Simulation summary

Q: What does DFT (PBEsol) give for gallium bismuth vanadium oxide (GaBiV2O8) (P-1)?
A: The effective mass of electrons is 2.03 m₀.

Q: What does hybrid DFT (HSE06) give for rubidium thallium terbium sulfide (Rb2TlTb3S6) (C2/m) (0.5 GPa)?
A: The largest on-site spin moment is 5.986 Bohr magnetons.

Task: estimate the PBEsol+SOC result for ZnNi3 intermetallic (I4/mmm).
Answer: net magnetization 0.25 μ_B/atom

Q: What does BLYP give for full-Heusler GaCo2Fe (6 GPa)?
A: The average DOS within approximately ±0.2 eV of the Fermi level is 0.263 states/eV per atom, the mean Fermi velocity ⟨v_F⟩ is 6.296 10⁵ m/s, the spin polarization around the Fermi energy is 57.87 % and the largest on-site spin moment is 2.777 Bohr magnetons.

Task: estimate the DFT (r2SCAN) result for TiNi7 intermetallic (P-6m2).
Answer: length of lattice vector a 4.995 Å, length of lattice vector c 4.060 Å, volumetric mass density 8.684 g/cm3 and average nearest-neighbor distance 2.459 Å

Task: estimate the DFT (r2SCAN) result for BaPd2Ga intermetallic (R-3m) (-1% (0001) biaxial strain) (remark: doubtful).
Answer: length of lattice vector c 16.91 Å and shortest Ba–neighbor distance in the first coordination shell 3.344 Å

Q: What does HISS give for Ti2Nb3Ru5 intermetallic (P4/mmm)?
A: The computed energy gap is 0.00 eV.

Task: estimate the DFT (r2SCAN) result for InBi (P4/nmm) (-3.6% biaxial strain in the (100) plane).
Answer: length of lattice vector c 5.120 Å, volumetric mass density 8.851 g/cm3, average nearest-neighbor distance 3.061 Å, shortest Bi–neighbor distance in the first coordination shell 3.061 Å, longest Bi–neighbour distance in the first coordination sphere 3.098 Å and ε_zz (z normal to the (100) plane) 3.677 %
Measurements on unstrained InBi (B10, P4/nmm) find a = 5.015, c = 4.771 Å.

Task: estimate the DFT (PBEsol) result for sodium tin chloride (Na2SnCl4) (Cmmm).
Answer: volumetric mass density 2.755 g/cm3, average nearest-neighbor distance 2.820 Å, length of lattice vector a 7.915 Å, lattice constant b 11.47 Å, length of lattice vector c 4.068 Å and mean first-shell distance at the Cl site 2.837 Å

Q: What does HSEsol give for Sc2FeAl4Ga2 (I4/mmm)?
A: The average DOS within approximately ±0.2 eV of the Fermi level is 0.325 states/eV per atom, the VRH shear modulus G is 57.26 GPa, the Young's modulus (Voigt–Reuss–Hill average) is 144.3 GPa, the C11 is 183.6 GPa, the C12 is 62.50 GPa and the C13 is 52.15 GPa.

Task: estimate the DFT (LDA) result for ordered Mg0.25Zn0.75Se (P-43m).
Answer: bulk modulus K 62 GPa

Q: What does SevenNet-0 (machine-learned potential) give for barium hafnium molybdenum oxide (Ba2HfMoO6) (Fm-3m) (remark: without LO-TO splitting)?
A: The highest-frequency Γ mode without LO–TO splitting is 736 1/cm.

Task: estimate the TASK result for potassium magnesium bismuth fluoride (KMgBiF6) (P312) (3 GPa).
Answer: effective mass of electrons 1.83 m₀

Q: What does DFT (r2SCAN) give for Cd3Zn2Se3Te2 (R3m)?
A: The effective mass of electrons is 0.10 m₀.

Task: estimate the DFT (r2SCAN) result for hafnium chromium silicide (Hf2Cr3Si) (P63/mmc).
Answer: average DOS within approximately ±0.4 eV of the Fermi level 0.867 states/eV per atom

Q: What does DFT (r2SCAN) give for vanadium tantalum manganese germanide (VTaMnGe) (F-43m) (using the VCrMnGe cell parameters)?
A: The average nearest-neighbor distance is 2.524 Å and the mean distance d_avg of the 8 nearest atoms from the Ta site is 2.524 Å.

Q: What does DFT (r2SCAN) give for Co3PtCu4 (P2/m) (-1.6% biaxial strain in the (001) plane)?
A: The longest Pt–neighbour distance in the first coordination sphere is 2.600 Å and the ε_zz (z normal to the (001) plane) is 2.538 %.

Q: What does DFT (PBEsol) give for TiCoGe (P-62m)?
A: The V/N is 13.3 A^3/atom.

Task: estimate the r2SCAN+rVV10 result for L12 CoNi3 (Pm-3m) (remark: doubtful).
Answer: net magnetization 1.04 μ_B/atom
In the lab, CoNi3 (alloy, Fm-3m) shows a saturation moment per atom of 0.9625 μB (magnetic induction).

Q: What does hybrid DFT (HSE06) give for Pb2SnS3 (Pmmn)?
A: The longest Pb–neighbour distance in the first coordination sphere is 3.342 Å.

Task: estimate the DFT (r2SCAN) result for Li2RaPbSe4 (I-42m).
Answer: reciprocal of the direction-averaged inverse hole effective mass 0.843 m₀

Q: What does rMS-RPBEl give for Fe3AlGe2 (P6/mmm)?
A: The net magnetization is 0.77 μ_B/atom.

Task: estimate the PBEsol+U result for LuBiO4 (I41/amd).
Answer: computed energy gap 0.27 eV

Task: estimate the DFT (PBEsol) result for Zn2GaMg intermetallic (Pmma) (remark: without LO-TO splitting).
Answer: highest-frequency Γ mode without LO–TO splitting 264 1/cm

Task: estimate the DFT (LDA) result for HfTi4MoSi4 (P4/m) (remark: doubtful: it includes the strain energy of another functional's geometry).
Answer: E_form -0.80 eV atom⁻¹

Q: What does DFT (PBEsol) give for SiNbO4 (I-4m2)?
A: The average DOS within approximately ±0.2 eV of the Fermi level is 0.564 states/eV per atom.

Task: estimate the DFT (r2SCAN) result for zirconium niobium boride (Zr2NbB6) (R-3m) (using the NbW2B6 cell parameters).
Answer: average nearest-neighbor distance 1.977 Å and mean distance d_avg of the 12 nearest atoms from the Zr site 2.421 Å

Task: estimate the rev-vdW-DF2 result for Sn4Hg4Te3Se5 (Cmm2).
Answer: V/N 30.2 A^3/atom

Task: estimate the HSE12s result for OsBaSbO6 (P312).
Answer: net magnetization 0.33 μ_B/atom

Q: What does r2SCAN+rVV10 give for Mo2Ti2Se3Te5 (Cm) (8 GPa)?
A: The V/N is 21.4 A^3/atom.

Task: estimate the DFT (PBEsol) result for GaAl2P2As (I4mm) (+1.5% (110) biaxial strain).
Answer: V/N 17.2 A^3/atom

Q: What does r2SCAN+D3(BJ) give for strontium zirconium iridium oxide (Sr2ZrIrO6) (C2/m)?
A: The net magnetization is 0.10 μ_B/atom.